Computed values

We ran GGA-PBEsol on BaCaO6Ti2 (Fm-3m, cubic) and found that its unit-cell parameter a is 7.841 Å, its mass density is 5.087 g/cm^3 and its average nearest-neighbor distance is 2.123 Å. In the lab, unstrained BaTe (Fm-3m) shows a volume of 42.62 Å³/atom (diffraction). When rock-salt barium telluride (Fm-3m, cubic) (-1.2% uniaxial strain along [001]) is calculated with GGA-PBE, the atomic volume is 44 Å^3/atom. When CaSr4 (R-3m) is calculated with r²SCAN, the formation enthalpy is 0.0 eV atom⁻¹. When Al3Co (P4/mmm, tetragonal) (+2.4% uniaxial strain along [100]) is calculated with EAM (force field) (remark: without LO-TO splitting), the highest Γ-point phonon frequency is 296 1/cm. We ran GLLB-SC on PbCl2-type stannous chloride (+4.5% biaxial strain in the (100) plane, other dimensions held) (remark: doubtful) and found that its electron effective mass is 1.00 m₀. When AlCo2IrTi2 (Amm2, orthorhombic) (+0.75% biaxial strain in the (100) plane) is calculated with GGA-PBEsol, the atomic volume is 13 Å^3/atom. We ran GGA-PBE on AgCuS (Pnma) (+1.5% uniaxial strain along [010], other dimensions held) (remark: doubtful) and found that its electron effective mass is 0.87 m₀. When La3NbO7 (Cmcm, orthorhombic) (+2.4% uniaxial strain along [100], other dimensions held) is calculated with LDA, the orientationally averaged effective hole mass (harmonic average) is 1.958 m₀, the elastic strain energy is 6.483 meV atom⁻¹ and the uniaxial tensile stress (negative in compression) is 6.348 GPa. We ran HSE06@PBE on a sheet of GeSe and found that its electron affinity (EA) is 3.1 eV. We ran GGA-PBEsol on AuCuIn2O4 (C2/m, monoclinic) (-1.6% uniaxial strain along [100]) and found that its unit-cell parameter a is 11.89 Å, its cell parameter along the b axis is 3.336 Å, its cell parameter along the c axis is 5.742 Å, its mass density is 8.145 g/cm^3, its average nearest-neighbor distance is 1.983 Å and its shortest In–neighbor distance in the first coordination shell is 2.173 Å. When BaO6SrZr2 (R3m, rhombohedral) (+0.75% biaxial strain in the (0001) plane) is calculated with rigid-ion Morse (force field) (remark: doubtful), the elastic strain energy is 1.509 meV atom⁻¹ and the mean in-plane stress σ_∥ (positive = tensile) is 2.185 GPa. We ran LDA on In4TeSe2S (Fmm2) (-3% biaxial strain in the (001) plane) and found that its longest Te–neighbour distance in the first coordination sphere is 2.784 Å and its out-of-plane strain ε_⊥ for the (001) orientation is 2.382 %.